{"formula": "AuAg₂I₃Br₂", "sg": "P1̄, No. 2", "case": "on the lattice of K2AuI3Br2", "xc": "GW (G0W0@r2SCAN)", "calculated band gap [eV]": 0.79}
{"formula": "AgMnSc₂C", "sg": "P4/mmm, No. 123", "xc": "PBEsol", "remark": "not the ground state", "mean atomic volume [Å³ per atom]": 15.3}
{"formula": "Hg₆Cd₂S₅Se₃", "sg": "P3m1, No. 156", "xc": "r²SCAN", "remark": "doubtful", "formation energy from the elements [eV per atom]": -0.35}
{"formula": "Pt₂LaGeSb", "sg": "P4/nmm, No. 129", "xc": "PBEsol", "formation energy from the elements [eV per atom]": -0.97}
{"formula": "Hg₄CdSeTe₄", "sg": "Imm2, No. 44", "xc": "HSE06", "formation energy from the elements [eV per atom]": -0.36}
{"formula": "MnCo₂", "sg": "I4/mcm, No. 140", "xc": "HSE06", "magnetization M [μ_B/atom]": 1.16}
{"formula": "SnIrHf", "sg": "P6̄2m, No. 189", "xc": "BLYP", "remark": "doubtful: it includes the strain energy of another functional's geometry", "formation energy from the elements [eV per atom]": -0.51}
{"formula": "GdOH", "sg": "R3̄m, No. 166", "case": "+1.5% biaxial strain in the (0001) plane", "xc": "r²SCAN", "mean atomic volume [Å³ per atom]": 13.5}
{"formula": "cubic perovskite TaKO₃", "case": "started as Pm-3m", "xc": "WC", "modulus of rigidity (Hill average) [GPa]": 128.3, "Hill-averaged Young's modulus [GPa]": 317.8, "elastic tensor component C11 [GPa]": 454.3, "elastic tensor component C12 [GPa]": 76.33, "elastic tensor component C44 [GPa]": 98.56, "measured": "shear modulus = 124 GPa, Young's modulus = 316 GPa, C11 = 393.6 GPa, C12 = 102.7 GPa (cubic perovskite, single crystal, Brillouin scattering), C44 = 99 GPa (cubic perovskite, single crystal, Brillouin scattering)"}
{"formula": "Al₁₀Ni₂NbTaTi₂", "sg": "I4/mmm, No. 139", "xc": "PBEsol", "near-Fermi-level density of states (DOS, window half-width ≈ 0.4 eV) [states/eV per atom]": 0.776, "DOS spin polarization near EF [%]": 2.26, "largest atomic spin magnetic moment [μ_B]": 0.353}
{"formula": "half-Heusler SnNiZr", "xc": "PBEsol", "remark": "without LO-TO splitting", "highest Γ-point phonon frequency [cm^-1]": 231}
{"formula": "NbNaO₃", "sg": "P4mm, No. 99", "xc": "SCAN+rVV10", "formation energy from the elements [eV per atom]": -2.82, "measured": "NbNaO3 (orthorhombic perovskite, Pbcm): formation enthalpy = -1299 kJ/mol (powder, 298 K, oxide melt solution calorimetry with thermochemical cycle)"}
{"formula": "Zn₈Ag₃", "sg": "C2/m, No. 12", "xc": "HSE06", "formation energy from the elements [eV per atom]": -0.02}
{"formula": "AlGa₅B₂N₈", "sg": "P3m1, No. 156", "case": "at 6 GPa", "xc": "r²SCAN", "direction-averaged hole mass mh (harmonic mean) [mₑ]": 0.675}
{"formula": "ordered Sn₂.₅Si₁.₅Pb", "sg": "Imm2, No. 44", "case": "+0.5% biaxial strain in the (001) plane", "xc": "PBEsol", "mean atomic volume [Å³ per atom]": 30.9}
{"formula": "Sn₂SrSb₂", "sg": "R3̄m, No. 166", "xc": "LDA", "formation energy from the elements [eV per atom]": -0.49}
{"formula": "Zr2MnIr2CoAl2", "sg": "P-4m2", "xc": "r²SCAN", "magnetization M [μ_B/atom]": 0.74}
{"formula": "Hf₃Sr₄O₁₀", "sg": "I4/mmm, No. 139", "xc": "HSE06", "calculated band gap [eV]": 5.24}
{"formula": "CaSeF", "sg": "C2/m", "xc": "HSE06", "mean atomic volume [Å³ per atom]": 21.9}
{"formula": "Sn₂NiCu₄Ag", "sg": "Pm, No. 6", "case": "+2% biaxial strain in the (010) plane, other dimensions held", "xc": "r²SCAN", "near-Fermi-level density of states (DOS, window half-width ≈ 0.2 eV) [states/eV per atom]": 0.383, "E_strain [meV per atom]": 8.008, "average of the two in-plane principal stresses (tension taken as positive) [GPa]": 4.372}
{"formula": "InCo₆Sb", "sg": "P4/mmm, No. 123", "xc": "PET-OMat-S (machine-learned potential)", "incompressibility [GPa]": 146}
{"formula": "AlCuCo", "sg": "P3m1, No. 156", "xc": "r²SCAN", "lowest ω_opt(Γ) (< 0 if imaginary) [cm^-1]": 70.94}
{"formula": "GaInK₂Sb₂", "sg": "Cm, No. 8", "xc": "HSE06", "formation energy from the elements [eV per atom]": -0.41}
{"formula": "Cd₆MgS₇", "sg": "R3m, No. 160", "xc": "PET-OMAD-S (machine-learned potential)", "modulus of rigidity (Hill average) [GPa]": 16.34, "Hill-averaged Young's modulus [GPa]": 44.90, "elastic tensor component C11 [GPa]": 82.77, "elastic tensor component C12 [GPa]": 52.03, "elastic tensor component C13 [GPa]": 43.21, "elastic tensor component C33 [GPa]": 90.79}
{"formula": "C₁₀H₁₄O₄Pt", "sg": "P1̄, No. 2", "case": "-2.4% biaxial strain in the (001) plane", "xc": "r2SCAN+D3(BJ)", "E_strain [meV per atom]": 0.997, "average of the two in-plane principal stresses (tension taken as positive) [GPa]": -0.844}
{"formula": "Pd₆MnTa", "sg": "P4/mmm, No. 123", "xc": "PBEsol+SOC", "near-Fermi-level density of states (DOS, window half-width ≈ 0.2 eV) [states/eV per atom]": 0.338, "largest atomic spin magnetic moment [μ_B]": 3.942, "largest orbital moment magnitude on any atom [μ_B]": 0.018}
{"formula": "InZnAsSe", "sg": "R3m, No. 160", "case": "+4.5% biaxial strain in the (0001) plane", "xc": "SevenNet-0 (machine-learned potential)", "E_strain [meV per atom]": 25.21, "average of the two in-plane principal stresses (tension taken as positive) [GPa]": 3.077}
{"formula": "ZrPd2In", "sg": "P4/mmm", "xc": "HSE12s", "near-Fermi-level density of states (DOS, window half-width ≈ 0.2 eV) [states/eV per atom]": 0.438, "average Fermi velocity [10⁵ m/s]": 4.512}
{"formula": "TiNb6Pb", "sg": "Amm2", "case": "on the lattice of TiNb6Ga", "xc": "PBEsol", "calculated band gap [eV]": 0.00}
{"formula": "Cu2Sn3ZnO6", "sg": "P4mm", "xc": "r2SCAN+rVV10", "density [g/cc]": 6.205, "mean NN distance [Å]": 2.022, "a-axis length [Å]": 3.802, "unit-cell parameter c [Å]": 11.93, "avg. NN distance at the Cu site (4 neighbors) [Å]": 1.932}
{"formula": "Pt₂SnVS₈", "sg": "P3m1, No. 156", "xc": "r2SCAN+D3(BJ)", "formation energy from the elements [eV per atom]": -0.63}
{"formula": "LaYbSe2S", "sg": "Cmc21", "case": "+2.25% uniaxial strain along [010]", "xc": "PBEsol", "mean atomic volume [Å³ per atom]": 25.1}